At the r2SCAN+D3(BJ) level, Li₂Bi₂SO₃ (Imm2) shows a density of 5.679 g/cm³, a mean distance to the nearest neighbour of 2.235 Å, a lattice constant a of 4.488 Å, a lattice constant b of 4.550 Å, a lattice constant c of 14.66 Å and a mean distance from the Li site to its first shell of neighbours of 2.228 Å.
According to HSE06@PBE, Ga5PAs4 (Cm) has a theoretical band gap of 1.49 eV. When Ga5PAs4 (alloy, F-43m) is measured, the band gap is 1.62 eV (300 K).
According to LAK, Hf2Zr2C3N (R-3m) has a density of states within about 0.2 eV of the Fermi level of 0.135 states/eV per atom.
At the PBE level, Cr2TeO6 (P42/mnm) (-0.75% biaxial strain in the (001) plane) (remark: not the ground state) shows a net moment of 0.66 μB per atom.
According to r2SCAN, 2H-Ge (+4.5% shear strain between [1-100] and [0001]) has an energy relative to the unstrained cell of 6.424 meV/atom and a shear stress of 1.973 GPa.
According to MACE-MPA-0 (machine-learned potential), B2 CoFe (Pm-3m) (-3% biaxial strain in the (001) plane) has an energy relative to the unstrained cell of 18.43 meV/atom and a mean in-plane stress, positive in tension of -7.862 GPa.
At the PBE+D3(BJ) level, wurtzite GaN (P63mc) (-1.5% biaxial strain in the (0001) plane) shows a mean electronic relative permittivity of 5.862 and a long-wavelength refractive index (mean over directions) of 2.421. Experimentally, unstrained GaN (hexagonal, P63mc) has a refractive index of 2.4. Experimentally, unstrained GaN (wurtzite, P63mc) has an electronic permittivity of 5.2 (averaged over three Cartesian directions).
At the PET-OMat-S (machine-learned potential) level, PdPt₄Ni₃ (P4mm) shows a volume of 13.9 Å³ per atom.
According to SevenNet-0 (machine-learned potential), HgZn₃S₂Se₂ (P3m1) (remark: without LO-TO splitting) has a top optical phonon of 292 cm⁻¹.
At the PBE level, TaNb₃C₂N₂ (C2/m) (+3% biaxial strain in the (100) plane) shows a longest distance from Nb to its first shell of neighbours of 2.309 Å and a strain normal to the (100) plane of -2.423 %.
At the PBE level, GeSi₂N₄ (P2₁/m) (+1.6% biaxial strain in the (001) plane, other dimensions held) shows a mean distance to the nearest neighbour of 1.777 Å, a shortest distance from Ge to its first shell of neighbours of 1.856 Å and a longest distance from Ge to its first shell of neighbours of 1.892 Å.
At the PET-OMAD-S+D3(BJ) (machine-learned potential) level, ordered WS₀.₇₅Se₁.₂₅ (P3m1) (P3m1 order with 10% unlike pairs) shows an energy of formation of -0.73 eV per atom.
According to PBEsol, Ca₂ZrRuO₆ (Fm3̄m) has a density of 4.902 g/cm³, a mean distance to the nearest neighbour of 2.119 Å, a lattice constant a of 7.933 Å and a mean distance from the Ca site to its 12 nearest neighbours of 2.805 Å.
At the r2SCAN level, Ti3NbSi2Ge2 (Pmmm) shows an energy of formation of -0.44 eV per atom.
At the HSE06@PBE level, tetragonal SrC₂ (I4/mmm) (+1% uniaxial strain along [001]) shows a theoretical smallest direct gap of 3.742 eV.
According to PBEsol, CoNiGeSi (P2₁) has a shortest distance from Co to its first shell of neighbours of 2.300 Å and a longest distance from Co to its first shell of neighbours of 2.840 Å.
According to LDA, CoNiO₂ (P2/m) (+2.4% biaxial strain in the (001) plane, other dimensions held) has a mean distance to the nearest neighbour of 2.049 Å, a shortest distance from Co to its first shell of neighbours of 2.049 Å and a longest distance from Co to its first shell of neighbours of 2.089 Å.
At the PBEsol level, CuSn₂GeO₄ (Cm) shows a theoretical band gap of 0.00 eV.
According to MACE-MPA-0+D3(BJ) (machine-learned potential), 2H-WSe₂ (-3.6% uniaxial strain along [0001]) has a lowest optical phonon at the zone centre (negative if imaginary) of 19.89 cm⁻¹.
At the PBE level, LaSbO₄ (Cmc2₁) (remark: doubtful) shows a hole mass (harmonic mean over directions) of 2.931 m_e.
At the PBEsol level, Cu5As (R32) shows an energy of formation of 0.03 eV per atom.
At the PBEsol level, Mn2Fe2CoNi3 (P4mm) (at 10 GPa) shows a volume of 10.0 Å³ per atom.
According to optB88-vdW, costibite CoSbS (Pmn2₁) (-3% biaxial strain in the (100) plane, other dimensions held) (remark: doubtful) has a density of states within about 0.2 eV of the Fermi level of 0.118 states/eV per atom.
According to PBE, Cu5ClBr4 (I4/mmm) has an energy of formation of -0.16 eV per atom.